Simulation summary

Pb4Ge3Sn (Cm) was studied in WC, where its density of states N(E) averaged over approximately EF ± 0.2 eV equals 0.506 states/eV per atom.

Rb (Im-3m) was studied in DFT-HSE06, where its density of states N(E) averaged over approximately EF ± 0.2 eV equals 0.760 states/eV per atom and its ⟨vF⟩ equals 8.964 10⁵ m/s.

Sr2YS3 (P-3m1) (in the unit cell of Ca2YS3) was studied in DFT (LDA), where its density of states N(E) averaged over approximately EF ± 0.2 eV equals 0.201 states/eV per atom.

Within DFT-HSE06, TiPt2Ni (I-4m2) is found to have a density of states N(E) averaged over approximately EF ± 0.2 eV of 0.396 states/eV per atom and a ⟨vF⟩ of 4.958 10⁵ m/s.

Within MS1, CaMgAgAuCd (C2221) is found to have a density of states N(E) averaged over approximately EF ± 0.2 eV of 0.452 states/eV per atom.

Within sX-LDA, Cu3Au-type Pt3In is found to have a density of states N(E) averaged over approximately EF ± 0.2 eV of 0.542 states/eV per atom and a ⟨vF⟩ of 5.594 10⁵ m/s.

Sc2Ru3Ir (R-3m) was studied in PBEsol+SOC, where its density of states N(E) averaged over approximately EF ± 0.2 eV equals 0.896 states/eV per atom.

Within DFT-PBEsol, TaPt2 (Cmcm) (-0.75% uniaxial strain along [100]) is found to have a density of states N(E) averaged over approximately EF ± 0.2 eV of 0.419 states/eV per atom, an E_strained − E_unstrained of 9.296 meV atom⁻¹ and a uniaxial stress σ (positive in tension) of -3.249 GPa.

Within r²SCAN+SOC, BaAg2 (P6/mmm) is found to have a density of states N(E) averaged over approximately EF ± 0.2 eV of 0.374 states/eV per atom and a ⟨vF⟩ of 6.339 10⁵ m/s.

Within DFT-HSE06, YAu4Ag2 (I4/mmm) is found to have a density of states N(E) averaged over approximately EF ± 0.2 eV of 0.440 states/eV per atom.

Experimentally, Sr2Cr3As2O2 (I4/mmm) at ambient pressure has an ordered moment of 2.19 μB (for Cr, 4 K, neutron powder diffraction). Within DFT-r2SCAN, Sr2Cr3As2O2 (I-4m2) (at 4 GPa) is found to have a density of states N(E) averaged over approximately EF ± 0.2 eV of 0.282 states/eV per atom, a spin polarization near EF of 13.61 % and a maximum site-projected spin moment of 3.306 μ_B.

Zr4Cu3In (P4/mmm) was studied in DFT-r2SCAN, where its density of states N(E) averaged over approximately EF ± 0.2 eV equals 1.037 states/eV per atom.

Within DFT-r2SCAN, Ti2InAlC (P4/mmm) is found to have a density of states N(E) averaged over approximately EF ± 0.2 eV of 0.690 states/eV per atom, a Drude plasma energy ħω_p averaged over directions of 3.833 eV, an intraband plasma frequency ωp (E ∥ ab) of 3.884 eV, a ħω_p,c of 3.727 eV, a product of resistivity and electron mean free path, averaged over directions of 12.37 10⁻¹⁶ Ω m² and a resistivity–mean free path product in the basal plane of 12.30 10⁻¹⁶ Ω m².

V6CN2 (P-31m) (in the unit cell of Ta6CN2) was studied in r²SCAN+SOC, where its density of states N(E) averaged over approximately EF ± 0.2 eV equals 0.763 states/eV per atom.

Within DFT-HSE06, Li2PdF3Br (Amm2) (remark: doubtful: a missing or small moment may come from starting with too little spin, or none) is found to have a density of states N(E) averaged over approximately EF ± 0.2 eV of 0.244 states/eV per atom.

Within DFT-HSE06, CsO2F2 (C2/m) (remark: doubtful: it relaxed to a cell whose proportions differ from the given one's by over 8%) is found to have a density of states N(E) averaged over approximately EF ± 0.2 eV of 0.773 states/eV per atom.

Within DFT-HSE06, PbTaF6 (R-3) is found to have a density of states N(E) averaged over approximately EF ± 0.2 eV of 0.455 states/eV per atom.

Within DFT-r2SCAN, Pd7Cd (Fm-3m) is found to have a density of states N(E) averaged over approximately EF ± 0.2 eV of 1.358 states/eV per atom.

Within DFT (LDA), ZrRhPdAu (Pmmm) is found to have a density of states N(E) averaged over approximately EF ± 0.2 eV of 0.173 states/eV per atom and a ⟨vF⟩ of 3.913 10⁵ m/s.

Within r²SCAN+rVV10, Ba2VO4 (I4/mmm) is found to have a density of states N(E) averaged over approximately EF ± 0.2 eV of 0.225 states/eV per atom, a spin polarization near EF of 100 % and a maximum site-projected spin moment of 0.845 μ_B.

Within DFT-PBEsol, CePdAs (P63/mmc) is found to have a density of states N(E) averaged over approximately EF ± 0.2 eV of 2.901 states/eV per atom, a spin polarization near EF of 86.11 % and a maximum site-projected spin moment of 0.816 μ_B.

Within DFT-HSE06, SnTiGe2Te2 (P4mm) (+1.2% [001] uniaxial strain) is found to have a density of states N(E) averaged over approximately EF ± 0.2 eV of 0.322 states/eV per atom, an E_strained − E_unstrained of 0.734 meV atom⁻¹ and a uniaxial stress σ (positive in tension) of 0.850 GPa.

HfZrSnC (P-6m2) was studied in optB88-vdW, where its density of states N(E) averaged over approximately EF ± 0.2 eV equals 0.397 states/eV per atom.

Within DFT-r2SCAN, CaYC4 (Cmmm) (+1% [001] uniaxial strain) is found to have a density of states N(E) averaged over approximately EF ± 0.2 eV of 0.148 states/eV per atom, an E_strained − E_unstrained of 0.737 meV atom⁻¹ and a uniaxial stress σ (positive in tension) of 1.548 GPa.

CoPtB2 (Amm2) was studied in DFT-r2SCAN, where its density of states N(E) averaged over approximately EF ± 0.2 eV equals 0.415 states/eV per atom and its ⟨vF⟩ equals 4.163 10⁵ m/s.

Within SCAN, TiTaC (R3m) is found to have a density of states N(E) averaged over approximately EF ± 0.2 eV of 0.645 states/eV per atom and a ⟨vF⟩ of 3.785 10⁵ m/s.

Within DFT-PBEsol, Zr3MoRu2 (P4/mmm) is found to have a density of states N(E) averaged over approximately EF ± 0.2 eV of 0.697 states/eV per atom.

HfRuRhGa (F-43m) was studied in TPSS, where its density of states N(E) averaged over approximately EF ± 0.2 eV equals 0.093 states/eV per atom.

Within DFT-r2SCAN, La2Zn2GeSn (P-6m2) is found to have a density of states N(E) averaged over approximately EF ± 0.2 eV of 0.650 states/eV per atom, a Drude plasma energy ħω_p averaged over directions of 3.363 eV, an intraband plasma frequency ωp (E ∥ ab) of 3.645 eV, a ħω_p,c of 2.714 eV, a product of resistivity and electron mean free path, averaged over directions of 18.50 10⁻¹⁶ Ω m² and a resistivity–mean free path product in the basal plane of 16.64 10⁻¹⁶ Ω m².

In2Ga2N3As (Pmm2) was studied in AM05, where its density of states N(E) averaged over approximately EF ± 0.2 eV equals 0.107 states/eV per atom.

Within DFT-HSE06, D019 MoRh3 (P63/mmc) is found to have a density of states N(E) averaged over approximately EF ± 0.2 eV of 0.623 states/eV per atom.

Within optB88-vdW, ScIn2Al (P4/mmm) (in the unit cell of YIn2Al) is found to have a density of states N(E) averaged over approximately EF ± 0.2 eV of 0.521 states/eV per atom.